r2SCAN run on MgNi6Ga5 (Cmmm), neutral Ni vacancy, site 4l at 0 0.5 0.27, Ni-rich finished: E_f (unrelaxed) = 0.44 eV, change in total magnetic moment = 0.0 μ_B
r2SCAN with HSE06 band edges run on Lu2Ge2O7 (P-1), Lu on Ge's site, site 2i at 0.23 0.94 0.35 finished: (2+/+) double donor level above the valence band = 0.84 eV, (2+/+) double donor level below the conduction band = 4.47 eV, (0/-) acceptor level above the valence band = 1.75 eV, (0/-) acceptor level below the conduction band = 3.55 eV
r2SCAN with HSE06 band edges run on orthorhombic S4 Sr1 Y2 (#62), La-for-Sr substitution finished: (+/0) donor level above the valence band = 2.73 eV, (+/0) donor level below the conduction band = 0.03 eV
r2SCAN run on tetragonal Mg1 P2(101) surface (#96), terminated by MgP over P finished: vacuum work function = 4.80 eV
r2SCAN run on hexagonal Cr1 Mg15 (#187) finished: E_form = 0.03 eV per atom
r2SCAN+rVV10 run on monoclinic caesium tetrachloroaurate (CsAuCl4) (#15), (10-1) slab, terminated by Cl over Cl and CsAu, from the bulk band edges finished: ionization potential (IP) = 7.37 eV
HSE06 run on ZrS2 (P63mc), (0001) surface, ending in S over Zr, from the bulk band edges finished: ionization potential (IP) = 6.86 eV; vs expt.: ZrS2 (P-3m1): ionisation energy 6.9 eV (single crystal, (001) face, photoemission threshold)
r2SCAN run on hexagonal Ca6 Fe1 N5(10-12) surface (#193), terminated by Ca over N, Ca, N, Ca and N, from the bulk band edges finished: ionization potential (IP) = 1.91 eV
r2SCAN+rVV10 run on orthorhombic C1 Co1 Y2(105) surface (#71), terminated by half a layer of Y over half a layer of CoC, half a layer of Y and Y finished: vacuum work function = 3.26 eV
r2SCAN+rVV10 run on 1T'-TaTe2 (C2/m), (40-1) surface, ending in Te over Te, TaTe and Ta finished: mean in-plane tensile surface stress = 0.4 N/m
r2SCAN with HSE06 band edges run on γ-tellurium(IV) oxide, O vacancy defect, 4a position (0.23, 0.36, 0.54), optimal growth conditions for forming this defect (remark: further charges may be stable) finished: ΔHf (EF = E_VBM + Eg/2) = 1.18 eV
r2SCAN with HSE06 band edges run on rhombohedral In1 S6 Sc3 (#146), In vacancy defect (remark: further charges may be stable) finished: (3+/+) transition level above the valence band = 0.39 eV, (3+/+) transition level below the conduction band = 2.02 eV, (+/3-) transition level above the valence band = 0.92 eV, (+/3-) transition level below the conduction band = 1.49 eV
r2SCAN run on rhombohedral Ca2 O8 Pt3 (#166) finished: cell volume per atom = 13.2 A^3/atom; vs expt.: volume 13.13 Å³/atom (diffraction)
HSE06 run on tetragonal Ga1 O6 Sb1 Sr2 (#87), H interstitial finished: (+/0) donor level above the valence band = 3.22 eV, (+/0) donor level below the conduction band = 0.01 eV
r2SCAN with HSE06 band edges run on monoclinic In5 Rb1 S8 (#12), N-for-S substitution, 4i site at (0.08, 0, 0.63), under the growth conditions most favorable for the defect finished: ΔHf (EF = E_VBM + Eg/2) = 2.67 eV
HSE06 run on cubic F6 O6 Sb4 Zn3(100) surface (#217), terminated by half a layer of O2F2 over 2 Sb, from the bulk band edges finished: electron affinity χ = 3.43 eV
r2SCAN run on orthorhombic Bi1 O6 P1 Zn2 (#62) finished: energy above hull (E_hull) = 11 meV/atom, cohesive energy of the solid = 4.46 eV per atom, D_calc = 6.31 g/cm³, spin-orbit-corrected formation energy per atom = -1.854 eV per atom
r2SCAN run on orthorhombic Ba1 F11 Hf2(010) surface (#72), terminated by half a layer of BaF over 2 F finished: surface energy = 0.34 J m-2
HSE06 run on 2H-MoS2 (P63/mmc), N on S's site next to Ti on Mo's site (remark: shallow levels aren't counted) finished: highest thermodynamically stable charge state = -1 e, lowest stable charge state = -2 e
HSE06 run on tetragonal La2 O5 Se2 Zr2(001) surface (#139), terminated by Se over La, from the bulk band edges finished: electron affinity χ = 3.61 eV
r2SCAN run on orthorhombic As3 La1 Si1(110) surface (#33), terminated by La over LaAs finished: mean in-plane tensile surface stress = 0.8 N/m
r2SCAN+rVV10 run on tetragonal Bi3 O2 Sr6(103) surface (#139), terminated by Bi over 2 Sr finished: displacement of surface bismuth atoms away from the middle of the slab = -0.12 Å
RPA+ on HSE06's orbitals run on AlN, Sn migration by the interstitial mechanism, wurtzite, charge +4 (remark: r2SCAN's barrier changed by -0.40 eV from the smaller supercell to the larger, so it may not be converged in the cell's size; In r2SCAN a form with the displaced host atom further from the guest, or the host further rearranged, lies up to 0.5 eV below the lowest compact form; this method missed its lab check) finished: Em in the (0 0 1) plane = 2.75 eV
r2SCAN run on hexagonal Al9 Ca1 Ni1(10-11) surface (#194), terminated by Al over Al and 4 Al finished: displacement of surface aluminum atoms away from the middle of the slab = -0.07 Å